First-principles data

1. Cd4ZnO5 [I4]: HSE06 hybrid DFT density 7.950 g/cm3, mean distance to the closest neighbouring atom 2.207 Å, a-axis length 7.285 Å, lattice constant c 4.683 Å, average Cd-site bond length (6 nearest neighbors) 2.343 Å
2. tetragonal Na4RbCs3Se2Te2 [#107]: r2SCAN meta-GGA density 3.757 g/cm3, mean distance to the closest neighbouring atom 3.260 Å, a-axis length 7.235 Å, lattice constant c 16.71 Å, mean bond length at the Rb site for 9-fold coordination 3.855 Å, mean bond length at the Cs site for 9-fold coordination 3.831 Å
3. rock salt MgS [#225]: DFT (PBEsol) density 2.690 g/cm3, mean distance to the closest neighbouring atom 2.591 Å, a-axis length 5.182 Å, average Mg-site bond length (6 nearest neighbors) 2.591 Å [lab value: density 2.68 g/cm³ (pycnometry), a = 5.19 Å (NaCl, 298 K)]
4. rock salt TiC [#225]: r2SCAN meta-GGA density 4.888 g/cm3, mean distance to the closest neighbouring atom 2.166 Å, a-axis length 4.333 Å, average C-site bond length (2 nearest neighbors) 2.166 Å [lab value: density 4.92 g/cm³ (cubic, theoretical), a = 4.32 Å]
5. cubic CaMgAgEu intermetallic [#216]: DFT (PBEsol) (remark: not the ground state) density 4.953 g/cm3, mean distance to the closest neighbouring atom 3.280 Å, a-axis length 7.576 Å, average Eu-site bond length (8 nearest neighbors) 3.280 Å
6. La3Tl2Zn [P-3m1]: r2SCAN meta-GGA density 8.179 g/cm3, mean distance to the closest neighbouring atom 3.340 Å, a-axis length 5.538 Å, lattice constant c 6.809 Å, mean bond length at the Tl site for 8-fold coordination 3.401 Å, mean bond length at the Zn site for 8-fold coordination 3.386 Å
7. tetragonal Mn3RuSn8 intermetallic [#89]: r2SCAN meta-GGA density 8.202 g/cm3, mean distance to the closest neighbouring atom 2.791 Å, a-axis length 6.684 Å, lattice constant c 5.508 Å, mean bond length at the Mn site for 10-fold coordination 2.853 Å, mean bond length at the Ru site for 10-fold coordination 2.799 Å
8. MoAu3Zn2 [P4/mmm]: r2SCAN meta-GGA density 14.34 g/cm3, mean distance to the closest neighbouring atom 2.764 Å, a-axis length 2.882 Å, lattice constant c 11.40 Å, average Au-site bond length (12 nearest neighbors) 2.819 Å
9. orthorhombic ScTiB4 (scandium titanium boride) [#71]: r2SCAN meta-GGA density 4.075 g/cm3, mean distance to the closest neighbouring atom 1.999 Å, a-axis length 3.078 Å, cell length b 5.337 Å, lattice constant c 6.751 Å, average Ti-site bond length (12 nearest neighbors) 2.450 Å
10. cubic Cs2AgIrCl6 (cesium silver iridium chloride) [#225]: HSE06 hybrid DFT density 4.728 g/cm3, mean distance to the closest neighbouring atom 2.668 Å, a-axis length 10.30 Å, average Ag-site bond length (6 nearest neighbors) 2.780 Å
11. cubic MgCoSb (magnesium cobalt antimonide) [#216]: r2SCAN meta-GGA density 6.292 g/cm3, mean distance to the closest neighbouring atom 2.600 Å, a-axis length 6.004 Å, average Co-site bond length (8 nearest neighbors) 2.600 Å
12. monoclinic VPd intermetallic [#10]: r2SCAN meta-GGA density 9.419 g/cm3, mean distance to the closest neighbouring atom 2.665 Å, a-axis length 2.667 Å, cell length b 2.665 Å, lattice constant c 3.904 Å, angle β between the conventional lattice vectors a and c 90.02 degrees